Calculated properties

formula; space group; case; functional; remark; result; measured
TaSiC2; P3m1; -; GGA-PBE; -; "elastic modulus C33 417.5 GPa; elastic modulus C44 65.93 GPa"; -
orthorhombic tantalum niobium silicide (Ta₂NbSi₆); C222, #21; -; GGA-PBE; doubtful: the average over energy may be far from the value at the Fermi level itself, and can even change the other way; N(E) within ~0.2 eV of EF 0.372 states/eV per atom; -
tetragonal Th₂SbN₂; I4/mmm, #139; -2% biaxial strain in the (001) plane; r²SCAN+SOC; -; volume 22.1 Å³/atom; unstrained Th2SbN2 (I4/mmm): volume 22.25 Å³/atom (diffraction)
tetragonal hafnium titanium nitride (HfTi₂N₃); I4/mmm, #139; +1.5% biaxial strain in the (001) plane; GGA-PBE; -; volume 10.7 Å³/atom; -
trigonal gallium vanadium carbide (GaVC₂); P3m1, #156; -; r2SCAN meta-GGA; -; N(E) within ~0.2 eV of EF 0.252 states/eV per atom; -
orthorhombic InBiGaAlSb₄; Aem2, #39; -; DFT-LDA; -; N(E) within ~0.4 eV of EF 0.268 states/eV per atom; -
VTa2NbS8; Pmmm; -2% biaxial strain in the (001) plane; PET-OMat-S (machine-learned potential); -; "total energy per atom referenced to zero strain 13.78 meV per atom; average of the two in-plane principal stresses (tension taken as positive) -5.842 GPa"; -
rhombohedral yttrium aluminum oxide (Y₃AlO₆); R3, #146; -0.8% biaxial strain in the (0001) plane; GGA-PBEsol; -; strain perpendicular to the (0001) plane 0.867 %; -
Ba2LaTaO6; R-3; -1% biaxial strain in the (0001) plane; GGA-PBEsol; -; calculated Eg^dir 3.801 eV; -
Ag5AuSn2; Amm2; on the lattice of Cu5AuSn2; GGA-PBEsol; -; "mean nearest-neighbor separation 2.678 Å; avg. NN distance at the Ag site (12 neighbors) 2.753 Å"; -
orthorhombic hafnium titanium carbide (HfTiC₂); Pmmn, #59; +2.25% biaxial strain in the (010) plane, other dimensions held; SevenNet-l3i5 (machine-learned potential); -; "total energy per atom referenced to zero strain 20.89 meV per atom; average of the two in-plane principal stresses (tension taken as positive) 12.25 GPa"; -
orthorhombic Ge₂ZrSnO₆; Amm2, #38; -; GGA-PBEsol; -; electron band mass 0.44 m_e; -
ice VIII (H2O); I41/amd; +5.4% shear strain between [110] and [001]; PBE+D3(BJ); -; "mean nearest-neighbor separation 0.990 Å; shortest H–X distance (X in the first shell) 0.988 Å; d_max from H to its first coordination shell 0.995 Å"; -
löllingite-type RuAs₂; -; -; GGA-PBEsol; -; electron band mass 0.72 m_e; -
trigonal strontium zinc arsenide (SrZn₂As₂); P3̄m1, #164; -; GGA-PBEsol; -; calculated E_gap 0.31 eV; -
B4N3As; Imm2; -; GFN1-xTB (tight binding); doubtful: it relaxed to a cell whose proportions differ from the given one's by over 8%; volume 10.3 Å³/atom; -
tetragonal Fe₂PtNi intermetallic; P4/mmm, #123; -; SevenNet-l3i5 (machine-learned potential); -; formation energy from the elements -0.18 eV per atom; -
RuCrCN; P63mc; at 5 GPa; GGA-PBEsol; -; volume 8.8 Å³/atom; -
monoclinic CsCrP₂Se₇; C2, #5; -0.5% uniaxial strain along [100]; GGA-PBEsol; -; magnetization M 0.27 Bohr magnetons per atom; -
monoclinic indium aluminum sulfide (InAlS₃); Cm, #8; -; r2SCAN meta-GGA; -; hole effective mass (harmonic mean over directions) 1.368 m_e; -
CuCl; Fm-3m; -; GFN1-xTB (tight binding); -; "polycrystalline transverse sound velocity 2.273 km s⁻¹; Debye temperature from elastic constants 298.0 K"; "CuCl (sphalerite, F-43m): Debye temperature 240 K (300 K); CuCl (zincblende, F-43m): transverse speed of sound 1.456 km/s (Hill average from single-crystal stiffnesses, ultrasonic pulse)"
monoclinic manganese iron fluoride (Mn₃FeF₈); P2/m, #10; -; GGA-PBEsol; -; avg. NN distance at the Fe site (6 neighbors) 2.063 Å; -
fcc Ti; -; -; GGA-PBEsol; -; "cell length a 4.052 Å; mass per unit volume 4.780 g/cc; mean nearest-neighbor separation 2.865 Å"; "Ti (fcc, Fm-3m): a = 4.02 Å (film, nanostructure, nanocrystalline, initial growth stage, ion-beam sputtered); Ti (α, hexagonal close-packed, P63/mmc): density 4.51 g/cm³ (298 K)"
cubic K2SiF6; Fm-3m; +1.6% uniaxial strain along [001], other dimensions held; BLYP; doubtful; hole effective mass (harmonic mean over directions) 5.385 m_e; -